DFT results

We ran TASK on Ba₂LaNbO₆ in #12 (+2% uniaxial deformation along [100], cell otherwise fixed) and found that its computed smallest direct gap is 4.315 eV.
When CsRbLiSb in #11 is calculated with B3LYP, the computed smallest direct gap is 1.954 eV.
We ran HSE on MgS in #186 (under an applied pressure of 10 GPa) and found that its computed smallest direct gap is 5.235 eV.
We ran r²SCAN on Al2CS in P-4m2 (at 4.5 GPa) and found that its computed smallest direct gap is 1.783 eV.
When CdB₂SiO₆ in #148 is calculated with evGW0@r2SCAN, the computed smallest direct gap is 7.308 eV.
We ran GGA-PBEsol on Ca₃Ti₂O₇ in #139 and found that its computed smallest direct gap is 2.223 eV. Experimentally, Ca3Ti2O7 (Cmc21) has a band gap of 3.94 eV (single crystal, 300 K, optical absorption).
We ran HLE17 on CsMg₄SbBi₂ in #123 and found that its computed smallest direct gap is 1.205 eV.
We ran SCAN0 on CuAlBr4 in I-4 and found that its computed smallest direct gap is 5.152 eV. Measurements on CuAlBr4 (P-42c) find an optical gap of 4.39 eV (powder, diffuse reflectance onset).
We ran HLE17 on TeSe₂ in #5 and found that its computed smallest direct gap is 0.942 eV.
We ran PBE0 on ordered In₀.₂₅Al₀.₇₅Sb in #25 (+1.6% uniaxial deformation along [100], cell otherwise fixed) and found that its computed smallest direct gap is 2.160 eV.
We ran LDA (VWN) on Y₂O₂Se in #164 (+3.6% biaxial strain parallel to (0001)) and found that its computed smallest direct gap is 2.452 eV.
We ran r2SCAN+D3(BJ) on GaS in #166 (-3% [11-20] uniaxial strain) and found that its computed smallest direct gap is 2.357 eV. Measurements on GaS (3-layer polytype, R-3m) find a band gap of 2.55 eV (film, room-temperature photoluminescence).
When Cs₂LiTlCl₆ in #225 is calculated with GGA-PBEsol, the computed smallest direct gap is 1.665 eV.
We ran SOGGA11-X on KGaPH in #156 and found that its computed smallest direct gap is 4.570 eV.
When TaAlF₆ in #225 is calculated with MS-PBEl, the computed smallest direct gap is 3.215 eV.
We ran DFT-LDA on TlF in P4/nmm and found that its computed smallest direct gap is 2.627 eV.
We ran GW (G0W0@HSE06) on rhombohedral KNbO₃ (-1% biaxial strain parallel to (11-20)) and found that its computed smallest direct gap is 4.936 eV.
We ran HSE on ordered In₀.₂Ga₀.₈P₀.₄As₀.₆ in #160 and found that its computed smallest direct gap is 1.412 eV and its hole mass (harmonic mean over directions) is 0.167 m_e.
When Sc₃Tl₂InS₆ in #12 is calculated with DFT-LDA, the computed smallest direct gap is 1.140 eV.
We ran mBEEF on GaInAl2O6 in P-3m1 and found that its computed smallest direct gap is 3.608 eV.
We ran optPBE-vdW on AlB2N3 in P3m1 (+1% uniaxial strain along [11-20]) and found that its computed smallest direct gap is 4.411 eV.
We ran r2SCAN+D3(BJ)-ATM on Ba₃Ti₂O₇ in #139 and found that its computed smallest direct gap is 2.370 eV.
We ran DFT-LDA on CsAgO₂ in #47 and found that its computed smallest direct gap is 1.053 eV.
We ran HISS+SOC on antiperovskite Sr₃PbO in #221 (+1% biaxial strain parallel to (110)) (remark: doubtful: the gap is so narrow that the bands may be crossed or inverted) and found that its computed smallest direct gap is 0.097 eV.